Simulation summary

When PrVO₂S in P4/mmm, #123 is calculated with PET-OMat-S (machine-learned potential), the elastic constant C44 is 23.71 GPa, the Poisson's ratio (Hill average) is 0.311, the longitudinal speed of sound in a polycrystal is 6.004 km/s, the transverse speed of sound in a polycrystal is 3.142 km/s and the elastic Debye temperature is 421.4 K.

When Ba₄PdO₆ in R-3c, #167 (+2.4% biaxial strain parallel to (10-10), zero out-of-plane strain) is calculated with LAK, the hole mass (harmonic mean over directions) is 1.557 m_e, the energy relative to the unstrained cell is 10.59 meV/atom and the mean in-plane stress, positive in tension is 4.063 GPa.

We ran GGA-PBE on a sheet of ZrSnS4 and found that its electron affinity is 6.21 eV.

When ZrHfO₄ in R-3m, #166 is calculated with MACE-MPA-0 (machine-learned potential), the shear modulus (Hill average) is 93.07 GPa, the Young's modulus (Hill average) is 247.1 GPa, the elastic constant C11 is 359.0 GPa, the elastic constant C12 is 149.2 GPa, the elastic constant C13 is 207.2 GPa and the elastic constant C33 is 303.8 GPa.

When monoclinic LaNbO₄ ((001) biaxial strain, ε = +1.5%) is calculated with HSE06@PBE, the calculated smallest direct gap is 5.868 eV. Experiment gives LaNbO4 (C2/c) an optical gap of 4.35 eV (from a fit that allows for excitons, at an unstated temperature, by diffuse reflectance, on a powder).

We ran GGA-PBEsol on InGa₂AlS₆ in R3, #146 and found that its volume is 18.7 Å³/atom.

When TiMoSi in F-43m, #216 is calculated with MACE-MPA-0 (machine-learned potential) (remark: without LO-TO splitting), the highest zone-center phonon is 253 cm-1.

When 1T-NbS₂ is calculated with LDA, the lowest optical phonon at the zone centre (negative if imaginary) is 235.0 cm⁻¹.

We ran PBE+D3(BJ) on MoSSe in P-6m2 (at 3 GPa) (remark: without LO-TO splitting) and found that its highest zone-center phonon is 463 cm-1. As measured, MoSSe (Janus 2H-type monolayer, P3m1) has a highest zone-centre phonon of 444 cm⁻¹ (monolayer, 10 K, Raman).

We ran PBE+D3(BJ) on InSb₃Se₆ in R3m, #160 and found that its formation energy is -0.33 eV/atom.

When PbH₂GeO₄ in I-42d, #122 is calculated with GGA-PBEsol, the electron effective mass is 2.07 m_e.

We ran GGA-PBE on Sc₂Ti₂O₇ in C2/m, #12 (+1.5% biaxial strain parallel to (010), zero out-of-plane strain) (remark: doubtful) and found that its hole mass (harmonic mean over directions) is 1.602 m_e.

When LaAgTa₂O₇ in I-4m2, #119 is calculated with HSEsol, the calculated smallest direct gap is 2.652 eV.

We ran r²SCAN on HfMo₂N₃ in C2/m, #12 (C2/m configuration, 50% heteroatomic pairs) and found that its formation energy is -0.87 eV/atom.

When CuInAl in Amm2 (+0.5% uniaxial strain along [100]) is calculated with CHGNet 0.3.0 (machine-learned potential) (remark: doubtful: it relaxed to a cell whose proportions differ from the given one's by over 8%), the energy relative to the unstrained cell is 0.036 meV/atom and the uniaxial stress, positive in tension is 0.142 GPa.

When α-MoSi₂ in I4/mmm, #139 ((110) biaxial strain, ε = -2%) is calculated with GGA-PBE, the lattice constant a is 3.195 Å, the lattice constant c is 7.713 Å, the density is 6.420 g/cm³, the mean distance to the nearest neighbour is 2.558 Å, the shortest distance from Si to its first shell of neighbours is 2.553 Å and the longest distance from Si to its first shell of neighbours is 2.635 Å. As measured, unstrained MoSi2 (C11, tetragonal, I4/mmm) has a density of 6.24 g/cm³ (X-ray). As measured, unstrained MoSi2 (tetragonal CaC2 type, I4/mmm) has a = 3.2, c = 7.861 Å.

We ran GGA-PBEsol on TaW7 in Cmmm and found that its formation energy is -0.03 eV/atom.

When Zr₄CBi₄ in I4/mmm, #139 is calculated with HSE06+D3(BJ), the calculated band gap is 0.00 eV.

We ran PBE+U on Mn₂Te₃O₈ in C2/c, #15 and found that its magnetic moment is 0.00 μB/atom.

When MgBi₂TiO₆ in R3, #146 is calculated with LDA, the lattice constant a is 5.523 Å, the lattice constant c is 13.64 Å, the density is 8.104 g/cm³, the mean distance to the nearest neighbour is 2.020 Å, the shortest distance from O to its first shell of neighbours is 1.881 Å and the longest distance from O to its first shell of neighbours is 2.378 Å.

We ran LAK on NaZnVO₄ in Cmcm, #63 (remark: doubtful) and found that its hole mass (harmonic mean over directions) is 2.977 m_e.

We ran LDA on CuPt in P4/mmm, #123 (P = 3 GPa) (remark: doubtful) and found that its density of states within about 0.2 eV of the Fermi level is 0.922 states/eV per atom.

We ran revPBE on an atomically thin sheet of ZrSSe (in the SnSSe lattice) and found that its ionization potential is 5.83 eV.

When Ba2SrZr3O9 in P4/mmm is calculated with SevenNet-l3i5+D3(BJ) (machine-learned potential), the lowest optical phonon at the zone centre (negative if imaginary) is -46.90 cm⁻¹.

When Ti₃C₂Ge in P6₃/mmc, #194 ((0001) biaxial strain, ε = +2.4%) is calculated with GGA-PBE, the volume is 12.8 Å³/atom.

When In₃Al₄P₃As₄ in R3m, #160 (+0.8% [0001] uniaxial strain) is calculated with PET-OMat-S (machine-learned potential), the energy relative to the unstrained cell is 0.569 meV/atom and the uniaxial stress, positive in tension is 0.908 GPa.

When β-Si₃N₄ in P6₃/m, #176 (-3% [1-100] uniaxial strain) is calculated with PBEsol+D3(BJ), the volume is 10.2 Å³/atom. Measurements on unstrained Si3N4 (P63/m) find a volume of 10.39 Å³/atom (200 K, diffraction).

When NbPt2S2Te4 in P3m1 (+2% biaxial strain in the (0001) plane, other dimensions held) is calculated with LDA, the calculated band gap is 0.00 eV.

We ran LDA on monoclinic HfO₂ and found that its calculated smallest direct gap is 4.038 eV. As measured, HfO2 (P21/c) has a smallest direct gap of 5.61 eV (monoclinic, powder, 300 K, diffuse reflectance).

We ran GGA-PBE on Sr2ScNbO6 in Pmm2 (on the lattice of Ba2ScNbO6) and found that its calculated smallest direct gap is 2.050 eV.

We ran HSE06@PBE on InAlN₂ in Cm, #8 (+3.6% [010] uniaxial strain) and found that its calculated smallest direct gap is 2.176 eV. Measurements on Al0.5In0.5N (alloy, wurtzite, P63mc) find an optical gap of 2.56 eV (film, sputtered on sapphire, degenerate n-type 10^20-10^21 cm-3, Burstein-Moss shifted).

When InGaN₂ in R-3m, #166 is calculated with GGA-PBEsol, the hole mass (harmonic mean over directions) is 0.596 m_e.